Computed values

With r2SCANh, we obtain for PtLi$_{2}$H$_{6}$ (Fm-3m, #225) an average volume per atom of 8.3 Å^3/atom. With r2SCAN meta-GGA, we obtain for Pt$_{3}$YH$_{4}$ (P6$_{3}$/mmc, #194) an average volume per atom of 10.6 Å^3/atom. Calculations on SnAlF$_{5}$ (Immm, #71) with r2SCAN meta-GGA yield an average volume per atom of 14.8 Å^3/atom. With r2SCAN+rVV10, we obtain for Mn$_{2}$Cs$_{3}$GeCl$_{9}$ (Amm2, #38) an average volume per atom of 27.2 Å^3/atom. With r2SCAN+rVV10, we obtain for Pb$_{3}$Th (Pm-3m, #221) an average volume per atom of 28.8 Å^3/atom. Measurements on Pb3Th (Pm-3m) find a volume of 28.68 Å³/atom (diffraction). Calculations on GaPtSc (Pnma, #62) with r2SCAN meta-GGA yield an average volume per atom of 17.2 Å^3/atom. With HSE06 hybrid DFT, we obtain for TiPb$_{2}$GeO$_{6}$ (I4mm, #107) an average volume per atom of 13.2 Å^3/atom. With r2SCAN+rVV10, we obtain for AuRbTe (P-6m2, #187) an average volume per atom of 32.9 Å^3/atom. As measured, AuRbTe (P63/mmc) has a volume of 32.81 Å³/atom (diffraction). With r2SCAN meta-GGA, we obtain for AgWO$_{3}$(OH)·H$_{2}$O (P2$_{1}$, #4) an average volume per atom of 10.5 Å^3/atom. Calculations on Pd2InTe (Fm-3m) with r2SCAN+rVV10 yield an average volume per atom of 18.9 Å^3/atom. With r2SCAN meta-GGA, we obtain for Sc$_{2}$CSb (P6$_{3}$/mmc, #194) an average volume per atom of 18.0 Å^3/atom. Calculations on HgSiSe$_{3}$ (I-42d, #122) with r2SCAN+rVV10 yield an average volume per atom of 26.5 Å^3/atom. With optB86b-vdW, we obtain for SnI$_{2}$ (C2/m, #12) an average volume per atom of 41.2 Å^3/atom. Calculations on CdFr$_{4}$P$_{2}$ (R-3m, #166) with r2SCAN+rVV10 yield an average volume per atom of 46.1 Å^3/atom. With r2SCAN meta-GGA, we obtain for MgMnS4 (P21/c) an average volume per atom of 18.8 Å^3/atom. Calculations on HgPd$_{2}$ (I4/mmm, #139) with r2SCAN meta-GGA yield an average volume per atom of 16.7 Å^3/atom. With r2SCAN+D4, we obtain for Ge$_{2}$TeSe (R3m, #160) an average volume per atom of 26.4 Å^3/atom. With r2SCAN meta-GGA, we obtain for Sr2BiTaO6 (Cmc21) an average volume per atom of 17.3 Å^3/atom. With r2SCAN+rVV10, we obtain for AuBaTeF (Cmme, #67) an average volume per atom of 25.9 Å^3/atom. With r2SCAN+rVV10, we obtain for PdLi$_{2}$H$_{4}$ (I4$_{1}$/acd, #142) an average volume per atom of 9.1 Å^3/atom. Calculations on La$_{3}$ONSe$_{2}$ (C2/m, #12) with HSE06 hybrid DFT yield an average volume per atom of 24.3 Å^3/atom. With r2SCAN+rVV10, we obtain for InHgSbTe (Pmm2, #25) an average volume per atom of 35.0 Å^3/atom. With r2SCAN+rVV10, we obtain for K3NbTe3Se (Pnma) an average volume per atom of 36.7 Å^3/atom. With r2SCAN+rVV10, we obtain for Ag$_{2}$Tl$_{2}$SiS$_{4}$ (Ibam, #72) an average volume per atom of 23.1 Å^3/atom. With r2SCAN meta-GGA, we obtain for TiHf$_{2}$CaN$_{4}$ (R-3m, #166) an average volume per atom of 11.7 Å^3/atom. Calculations on KCuTiTe3 (C2221) with r2SCAN meta-GGA yield an average volume per atom of 33.1 Å^3/atom. With r2SCAN meta-GGA, we obtain for TiHfBa$_{2}$O$_{6}$ (Amm2, #38) an average volume per atom of 13.9 Å^3/atom. Calculations on TaCuRb$_{2}$Se$_{4}$ (Fddd, #70) with r2SCAN+rVV10 yield an average volume per atom of 30.3 Å^3/atom. In the lab, TaCuRb2Se4 (Fddd) shows a volume of 31.01 Å³/atom (diffraction). Calculations on double perovskite GaNaK$_{2}$F$_{6}$ with r2SCAN+rVV10 yield an average volume per atom of 13.6 Å^3/atom. With r2SCAN meta-GGA, we obtain for Ba2Zn2As2O (C2/m) an average volume per atom of 22.8 Å^3/atom. Calculations on GaSr$_{2}$Ge (Amm2, #38) with r2SCAN meta-GGA yield an average volume per atom of 29.9 Å^3/atom. Calculations on Tc$_{3}$NaO$_{9}$ (P-3m1, #164) with DFT (PBEsol) yield an average volume per atom of 12.2 Å^3/atom.